Task: estimate the revPBE result for a neutral Al antisite on the Co site (Al_Co) in tetragonal Ag1 Al2 Co1 [P4/mmm] ((001) biaxial strain ε = -2.4% (indexed on the ordered crystal's axes), 32 atoms per cell).
Answer: density of states within about 0.4 eV of the Fermi level 0.379 states/eV per atom, spin polarisation near the Fermi level 0.76 % and largest spin moment on one atom 0.333 μB

Q: What does DFT (r2SCAN) give for a Sc-for-W substitution (Sc_W) (site 1 of 3) in trigonal C2 Si1 W1 [P3m1] (16.7% Sc-doped)?
A: The density of states within about 0.4 eV of the Fermi level is 0.348 states/eV per atom.

Q: What does DFT (LDA) give for a Ga-for-Si substitution (Ga_Si) (site 3 of 7) in monoclinic C1 Ge6 Si7 [Cm] (14.3% Ga-doped)?
A: The density of states within about 0.4 eV of the Fermi level is 0.161 states/eV per atom.

Task: estimate the DFT (r2SCAN) result for a Ga-for-Al substitution (Ga_Al) in hexagonal Al1 As1 C2 Ti4 [P-6m2] (substituted fraction x = 1/4).
Answer: density of states within about 0.4 eV of the Fermi level 0.470 states/eV per atom

Task: estimate the DFT (LDA) result for a neutral missing Nb atom (v_Nb) (site 2 of 3) in monoclinic N4 Nb3 Ta1 [Cm] (24-atom host supercell).
Answer: density of states within about 0.4 eV of the Fermi level 0.237 states/eV per atom

Q: What does DFT (LDA) give for LaScH4 [R-3m]?
A: The density of states within about 0.4 eV of the Fermi level is 0.300 states/eV per atom.

Q: What does DFT (LDA) give for a neutral missing Al atom (v_Al) (next to 6 Al, 3 Cu and 2 Pt) in trigonal Al3 Cu1 Pt1 [P3m1] (45-atom supercell at +2% (0001) epitaxial strain) (remark: doubtful)?
A: The density of states within about 0.4 eV of the Fermi level is 0.195 states/eV per atom.

Q: What does rev-vdW-DF2 give for a neutral Te vacancy (next to 3 Nb) in NbWTe4 [P-6m2] (24-atom cell)?
A: The density of states within about 0.4 eV of the Fermi level is 0.275 states/eV per atom.

Q: What does WC give for FePt4Co3 [P-4m2]?
A: The density of states within about 0.4 eV of the Fermi level is 1.152 states/eV per atom, the spin polarisation near the Fermi level is -42.73 % and the largest spin moment on one atom is 2.872 μB.

Task: estimate the PBE+D3(BJ) result for a neutral missing Nb atom (v_Nb) (site 1 of 2) in trigonal Nb2 S1 Se7 W2 [P3m1] (48-atom host supercell).
Answer: density of states within about 0.4 eV of the Fermi level 0.323 states/eV per atom

Task: estimate the r2SCAN+D3(BJ) result for a B-for-N substitution (B_N) in hexagonal Mo1 N2 Zr1 [P-6m2] (substituted fraction x = 1/18).
Answer: density of states within about 0.4 eV of the Fermi level 0.457 states/eV per atom

Task: estimate the PBE+rVV10L result for orthorhombic Al2 N3 Ti1 [Pmmn].
Answer: density of states within about 0.4 eV of the Fermi level 0.169 states/eV per atom

Q: What does AM05 give for an Ag-for-Cu substitution (Ag_Cu) (site 3 of 3) in trigonal Au1 Cu1 Sn2 [P3m1] (substituted fraction x = 1/9)?
A: The density of states within about 0.4 eV of the Fermi level is 0.326 states/eV per atom.

Q: What does DFT-PBE give for Si substituting for As (next to 6 Hf and 3 Ru) in Hf2Ru2AsP [P-6] (1 in 6)?
A: The density of states within about 0.4 eV of the Fermi level is 0.469 states/eV per atom.

Experiment gives Mn3Sn (P63/mmc) an ordered moment of 3 μB (hexagonal, AB-stacked breathing kagome, for Mn, neutron diffraction).
Q: What does DFT (LDA) give for hexagonal Mn3Sn [P6_3/mmc]?
A: The density of states within about 0.4 eV of the Fermi level is 0.976 states/eV per atom, the spin polarisation near the Fermi level is -41.00 % and the largest spin moment on one atom is 3.604 μB.

Task: estimate the DFT (r2SCAN) result for a Pt-for-Ru substitution (Pt_Ru) in tetragonal Al4 Cu1 Ru1 [P4/nmm] (substituted fraction x = 1/4).
Answer: density of states within about 0.4 eV of the Fermi level 0.388 states/eV per atom